Simulation summary

baddeleyite-type TiO2 (010) in #14, d_slab = 9.7 Å by DFT-PBE => ionization potential (IP) 4.13 eV; vs measured: TiO2 (anatase, I41/amd): ionisation energy = 7.3 eV (valence band maximum relative to vacuum)
Si2N2O (010) in #36, d_slab = 8.3 Å by DFT-PBEsol => ionization potential (IP) 6.59 eV
Ge5Si (010) in #44, H-passivated thin film, t = 6.0 Å by DFT (r2SCAN) => ionization potential (IP) 4.81 eV
4H-SnS2, atomically thin sheet, thickness of 2 layers by DFT (LDA) => ionization potential (IP) 6.88 eV; vs measured: SnS2 (P-3m1): ionisation energy = 6.54 eV
Ga2AlPAs2 (010) in #44, d_slab = 18.0 Å by DFT-PBE => ionization potential (IP) 5.12 eV
MgZnO2 in R3m, (11-20) surface, 9.8 Å film by DFT (r2SCAN) => ionization potential (IP) 5.80 eV
Hf3TiS8 in #164, atomically thin sheet, 1L by DFT-PBE => ionization potential (IP) 6.37 eV
GeSb2Se4 in R3m, sheet, 1 layer by hybrid DFT (HSE06) (remark: doubtful) => ionization potential (IP) 5.81 eV
AgCuCl2 (11-20) in #156, d_slab = 5.9 Å by DFT-PBE => ionization potential (IP) 5.56 eV
SnSi2Ge3 (010) in #44, H-passivated thin film, t = 18.2 Å by HSEsol => ionization potential (IP) 4.57 eV
CuGaPCl (11-20) in #160, d_slab = 5.8 Å by DFT-PBE => ionization potential (IP) 5.52 eV
pyrite-type PtP2 (001), d_slab = 5.7 Å by RPBE => ionization potential (IP) 5.30 eV
Sn3Te2 (010) in #11, d_slab = 6.0 Å by DFT-PBE => ionization potential (IP) 4.28 eV
MgGeO3 (100) in #12, d_slab = 12.4 Å by DFT-PBEsol => ionization potential (IP) 7.91 eV
InGaN2 in R3m, (11-20) surface, 10.2 Å film by DFT-PBE => ionization potential (IP) 5.28 eV
NaInTe2 (101) in #140, d_slab = 5.4 Å by PBEsol+D3(BJ) => ionization potential (IP) 4.12 eV
Bi2Te3 in #166, atomically thin sheet, 1L by PBE+D3(BJ) => ionization potential (IP) 5.37 eV; vs measured: Bi2Te3 (R-3m): ionisation energy = 5.3 eV (photoemission threshold)
SnSi5 (11-20) in #156, H-passivated thin film, t = 4.0 Å by DFT (r2SCAN) => ionization potential (IP) 5.23 eV
corundum-type In2O3 in R-3c, (0001) surface, 4.8 Å film by hybrid DFT (HSE06) => ionization potential (IP) 6.54 eV; vs measured: In2O3 (Ia-3): ionisation energy = 8.15 eV
GeSnO4 (001) in #14, d_slab = 5.1 Å by DFT-PBE => ionization potential (IP) 7.37 eV
Li3Sb (11-20) in #194, d_slab = 6.8 Å by HSE06@PBE => ionization potential (IP) 4.52 eV; vs measured: Li3Sb (α, Na3As type, P63/mmc): ionisation energy = 3.9 eV (photoemissive threshold)
TiAsI in #156, atomically thin sheet, 1L by DFT (LDA) (remark: doubtful) => ionization potential (IP) 5.61 eV
zinc blende AlSb (110), d_slab = 19.6 Å by DFT-PBE => ionization potential (IP) 4.82 eV; vs measured: ionisation energy = 5.22 eV ((110) face)
antifluorite Li2Se (111), d_slab = 6.9 Å by PBE+D3 => ionization potential (IP) 4.58 eV